r2SCAN meta-GGA predicts that tetragonal MoWGeSi3 (space group P4mm) ((001) biaxial strain, ε = -1%) has a cell volume per atom of 13.6 Å^3/atom. DFT (PBE) predicts that orthorhombic NbBiLi2O6 (space group Amm2) has a cell volume per atom of 15.4 Å^3/atom. PET-OMat-S (machine-learned potential) predicts that tetragonal Sn2PbMg2S5 (space group I4/mmm) ((001) biaxial strain, ε = +1%) has a cell volume per atom of 23.4 Å^3/atom. DFT (PBE) gives fcc palladium a cell volume per atom of 15.3 Å^3/atom. Measurements on Pd (Fm-3m) find a volume of 14.71 Å³/atom (diffraction). DFT (PBE) gives tetragonal GeSi2N4 (space group I-42d) a cell volume per atom of 10.4 Å^3/atom. DFT (PBEsol) predicts that monoclinic CdPb3Se4 (space group C2/m) has a cell volume per atom of 26.8 Å^3/atom. LAK predicts that CsCl-type nickel monoaluminide has a cell volume per atom of 12.0 Å^3/atom. Measurements on it find a volume of 11.96 Å³/atom (diffraction). PBE+D3 predicts that rutile stannic oxide ((001) biaxial strain, ε = -1%) has a cell volume per atom of 12.5 Å^3/atom. When unstrained SnO2 (P42/mnm) is measured, the volume is 11.92 Å³/atom (diffraction). r2SCAN meta-GGA predicts that monoclinic Ni3PdGeSi3 (space group Pm) has a cell volume per atom of 13.0 Å^3/atom. DFT (PBEsol) predicts that cubic FeCu6GeS8 (space group F-43m) (at 5 gigapascals) has a cell volume per atom of 16.5 Å^3/atom. DFT (PBE) gives trigonal In3CuCo (space group P3m1) ((11-20) biaxial strain, ε = -1%) a cell volume per atom of 18.6 Å^3/atom. Stillinger-Weber (force field) gives orthorhombic Cd5S4Se (space group Imm2) a cell volume per atom of 25.4 Å^3/atom. PET-OMat-S (machine-learned potential) predicts that orthorhombic Ni2GeSi (space group Pmc21) (under uniaxial strain of -2.4% in the [100] direction) has a cell volume per atom of 12.9 Å^3/atom. DFT (PBEsol) gives orthorhombic GaInO3 (space group Pnma) a cell volume per atom of 10.6 Å^3/atom. In experiments on GaInO3 (P63/mmc), the volume is 11.42 Å³/atom (diffraction). RPBE predicts that trigonal SiSe2 (silicon(IV) selenide) (space group P3121) ((0001) biaxial strain, ε = -0.5%) has a cell volume per atom of 28.2 Å^3/atom. In experiments on unstrained SiSe2 (Ibam), the volume is 28.28 Å³/atom (diffraction). SevenNet-0 (machine-learned potential) gives trigonal ZnHgMgTe3 (space group P3m1) (P3m1-ordered, unlike-pair fraction 33%) a cell volume per atom of 33.5 Å^3/atom. DFT (PBE) gives monoclinic CuAuCs2O2 (space group C2/m) a cell volume per atom of 29.0 Å^3/atom. PBE+U gives Eu4ZrZn15 (space group R-3m) a cell volume per atom of 21.2 Å^3/atom. r2SCAN meta-GGA gives tetragonal BiO2 (bismuth tetroxide) (space group P42/mnm) (at 8 gigapascals) a cell volume per atom of 14.6 Å^3/atom. When BiO2 (P21/m) at ambient pressure is measured, the volume is 23.80 Å³/atom (298 K, diffraction). DFT (PBE) gives rhombohedral GaInZn3O6 (space group R3m) a cell volume per atom of 12.3 Å^3/atom. DFT (PBEsol) predicts that rock salt lithium hydride ((001) biaxial strain, ε = +1%) has a cell volume per atom of 8.0 Å^3/atom. In the lab, unstrained LiH (Fm-3m) shows a volume of 8.45 Å³/atom (diffraction). r2SCAN meta-GGA predicts that tetragonal Zr2BiNaO6 (space group P4mm) has a cell volume per atom of 14.4 Å^3/atom. PBE+U predicts that cubic Co4MnCaO8 (space group F-43m) has a cell volume per atom of 10.5 Å^3/atom. DFT (PBE) predicts that Ruddlesden-Popper HfSr2O4 has a cell volume per atom of 15.5 Å^3/atom. DFT (PBEsol) predicts that rhombohedral AlScN2 (space group R3m) (at 1.5 gigapascals) has a cell volume per atom of 12.2 Å^3/atom. PET-MAD-S 1.6 (machine-learned potential) gives NiAs-type PbPt a cell volume per atom of 22.5 Å^3/atom. In experiments on it, the volume is 21.49 Å³/atom (diffraction). DFT (PBE) gives monoclinic Zn2HgMgTe4 (space group Cm) a cell volume per atom of 32.5 Å^3/atom. DFT-LDA gives Fe2SSe (space group P4mm) a cell volume per atom of 16.3 Å^3/atom. PET-OMat-S (machine-learned potential) predicts that WTi2VO8 (space group C2/m) has a cell volume per atom of 11.1 Å^3/atom. r2SCAN meta-GGA gives cubic PtVTi2 (space group Fm-3m) a cell volume per atom of 15.2 Å^3/atom. DFT (PBEsol) gives tetragonal TiCuRbN2 (space group P-4m2) a cell volume per atom of 16.4 Å^3/atom. PET-OMAD-S (machine-learned potential) gives orthorhombic Hf4C3N (space group Cmmm) (under uniaxial strain of +1.5% in the [100] direction) a cell volume per atom of 12.1 Å^3/atom.